Calculations on trigonal ordered Mg<sub>0.5</sub>Zn<sub>0.5</sub>O [No. 156] (-1.5% biaxial strain in the (0001) plane) with rigid-ion Morse (force field) yield a strain-induced change in total energy of 2.760 meV atom⁻¹ and a mean biaxial stress (tension positive) of -2.591 GPa.
With LDA, we obtain for ordered Zn0.25Hg0.75Se0.125S0.125Te0.75 [R3m] (remark: doubtful: the gap is so narrow that the bands may be crossed or inverted) a calculated direct gap E<sub>g</sub>,dir of 0.028 eV.
With PBE+D3, we obtain for PbBi5 [P-62m] (remark: doubtful) an average DOS within approximately ±0.2 eV of the Fermi level of 0.556 states/eV per atom.
Calculations on orthorhombic Fe-Co-Pd compound Fe<sub>4</sub>Co<sub>3</sub>Pd [No. 65] with PBE yield an average DOS within approximately ±0.2 eV of the Fermi level of 0.969 states/eV per atom, a spin polarization near the Fermi level of -69.50 % and a largest atomic spin magnetic moment of 2.840 Bohr magnetons.
Calculations on rhombohedral lithium bismuth zirconium oxide (LiBiZr<sub>2</sub>O<sub>6</sub>) [No. 146] with PBEsol yield a calculated energy gap of 3.1 eV.
With LDA, we obtain for MnFe2PtCo8 [Pmm2] a net magnetic moment μ of 1.1 μB/atom.
Calculations on tetragonal Mn-Au-Ni compound Mn<sub>2</sub>Au<sub>3</sub>Ni<sub>3</sub> [No. 115] (on the lattice of Mn2Pd3Ni3) with PBE yield an average distance from each atom to its closest neighbor of 2.611 Å and an average Au-site bond length (12 nearest neighbors) of 2.675 Å.
As measured, Si3N4 (P31c) has an optical gap of 5.6 eV (powder, diffuse reflectance edge). With HSE06@PBE, we obtain for α-Si<sub>3</sub>N<sub>4</sub> [No. 159] a calculated direct gap E<sub>g</sub>,dir of 6.168 eV.
With MACE-MPA-0 (machine-learned potential), we obtain for tetragonal lead aluminum niobium oxide (Pb<sub>2</sub>AlNbO<sub>6</sub>) [No. 123] (+1% biaxial strain in the (001) plane) a strain-induced change in total energy of 2.280 meV atom⁻¹ and a mean biaxial stress (tension positive) of 2.809 GPa.
With LDA, we obtain for TiTaNbC3 [P3m1] a ΔH<sub>f</sub> of -0.8 eV/atom.
With PBE+U, we obtain for orthorhombic nickel hafnium oxide (NiHf<sub>2</sub>O<sub>5</sub>) [No. 63] a largest atomic spin magnetic moment of 1.800 Bohr magnetons.
Calculations on CuPt-ordered GaAs<sub>0.5</sub>Sb<sub>0.5</sub> [No. 160] (at 4.5 GPa) with PBE yield a mean atomic volume of 25 Å³ per atom.
Experiment gives unstrained InP (F-43m) a Poisson's ratio of 0.292 (isotropic average of measured elastic constants), a longitudinal speed of sound of 4.99 km/s and a Debye temperature of 425 K (quoted as acoustic-phonon Debye temperature, approximate). Experiment gives unstrained InP (zincblende, F-43m) a transverse speed of sound of 3.103 km/s (300 K, one of two shear modes). With WC, we obtain for InP [P63mc] (on the lattice of InAs) (remark: doubtful) an elastic stiffness coefficient c<sub>44</sub> of 22.47 GPa, a ν (Hill average) of 0.190, a longitudinal sound speed in the polycrystalline material of 4.108 km/s, an aggregate shear-wave velocity V<sub>S</sub> of 2.540 km/s and a Debye temperature derived from elastic moduli of 272.1 K.
Calculations on tetragonal barium tin titanium oxide (Ba<sub>2</sub>SnTiO<sub>6</sub>) [No. 123] (started as P4/mmm) with MACE-MPA-0 (machine-learned potential) yield a mean atomic volume of 14 Å³ per atom.
With r2SCAN, we obtain for monoclinic niobium tungsten carbide (Nb<sub>4</sub>W<sub>2</sub>C<sub>3</sub>) [No. 12] an average W-site bond length (3 nearest neighbors) of 2.136 Å.
With PBE, we obtain for trigonal Hf-Ti-Mn-Ni compound HfTi<sub>4</sub>MnNi<sub>6</sub> [No. 164] a net magnetic moment μ of 0.0 μB/atom.